Computed values

N12 gives CuYOSe (P4/nmm, tetragonal) a volume of 16 Å³/atom. r2SCAN gives ordered Cd0.8Zn0.2S (I-4m2, tetragonal) a volume of 24 Å³/atom. Stillinger-Weber (force field) gives ordered ZnSe0.5S0.5 (P-4m2, tetragonal) (3/3 SL) a volume of 21 Å³/atom. rVV10 predicts that HfZr2S4Se2 (P-3m1) has a volume of 24 Å³/atom. HSE06 gives InGa3PSb3 (P3m1) (-1% uniaxial strain along [1-100]) a volume of 28 Å³/atom. SevenNet-0 (machine-learned potential) predicts that NiZnO2 (Pmmm, orthorhombic) has a volume of 10 Å³/atom. BLYP predicts that Sn2La6ON (Fm-3m, cubic) has a volume of 28 Å³/atom. Experimentally, SrO (Fm-3m) has a volume of 17.01 Å³/atom (diffraction). rigid-ion Morse (force field) gives SrO (P63/mmc, hexagonal) a volume of 17 Å³/atom. LDA gives Sn2GaCd (P4/mmm, tetragonal) a volume of 22 Å³/atom. GFN1-xTB (tight binding) gives Sn2Si (P-3m1, trigonal) a volume of 30 Å³/atom. Experimentally, CuAu3 (Pm-3m) has a volume of 15.76 Å³/atom (diffraction). optB86b-vdW gives CuAu3 (Pm-3m, cubic) a volume of 16 Å³/atom. HSE06 gives Ni2PtSi4 (R-3m, rhombohedral) a volume of 13 Å³/atom. SOGGA predicts that FeMn2CrZr2 (C2/m, monoclinic) (remark: doubtful) has a volume of 14 Å³/atom. Measurements on CaCd2Sb2 (P-3m1) find a volume of 28.44 Å³/atom (diffraction). PET-OMAD-S (machine-learned potential) predicts that CaCd2Sb2 (C2/m) has a volume of 28 Å³/atom. r2SCAN+rVV10 gives Zn2Pd3CdMg2 (Immm, orthorhombic) a volume of 15 Å³/atom. PBEsol gives AlMn2Ge (I4mm, tetragonal) a volume of 13 Å³/atom. r2SCAN predicts that TiSi2C3 (P3m1) (+0.5% biaxial strain in the (10-10) plane) has a volume of 11 Å³/atom. PBEsol gives BiLi2Rb4Sb (Amm2, orthorhombic) (under uniaxial strain of +1.5% in the [001] direction) a volume of 39 Å³/atom. SevenNet-l3i5 (machine-learned potential) gives CaZn3SeTe3 (R3m) (at 2 GPa) a volume of 30 Å³/atom. optPBE-vdW gives Ga2K2GeO6 (C2/m, monoclinic) (at 9 gigapascals) a volume of 12 Å³/atom. PBEsol predicts that MgCN2 (R-3m, rhombohedral) ((11-20)-plane biaxial strain: -0.5%) has a volume of 11 Å³/atom. PBEsol gives ZrS2 (P21/m, monoclinic) a volume of 20 Å³/atom. PET-OMat-S (machine-learned potential) predicts that La3Te2S (P-3m1, trigonal) has a volume of 31 Å³/atom. PET-MAD-S 1.6+D3(BJ) (machine-learned potential) predicts that Ga2ZnGeN4 (I-42m, tetragonal) ((001)-plane biaxial strain: +3%) has a volume of 12 Å³/atom. rVV10 gives NiFeSe2 (P-4m2) (remark: not the ground state) a volume of 19 Å³/atom. r2SCAN gives Sn2Ni3Cu3 (Fmmm, orthorhombic) a volume of 13 Å³/atom. MACE-MPA-0 (machine-learned potential) gives Mo2CP (P63/mmc, hexagonal) a volume of 12 Å³/atom. vdW-DF2 predicts that ordered Ga0.5Al0.5BP2 (Amm2, orthorhombic) ((001)-plane biaxial strain: -2%) has a volume of 16 Å³/atom. GFN1-xTB (tight binding) gives ordered In0.5Al0.5P0.5As0.5 (R3m, rhombohedral) ((0001)-plane biaxial strain: +2%) a volume of 24 Å³/atom. SevenNet-l3i5 (machine-learned potential) gives CdScNaF6 (P3, trigonal) a volume of 12 Å³/atom. PBEsol gives KNaO6At2 (R3) a volume of 16 Å³/atom. OFR2 gives NiCo7Ti4 (P2/m, monoclinic) a volume of 12 Å³/atom.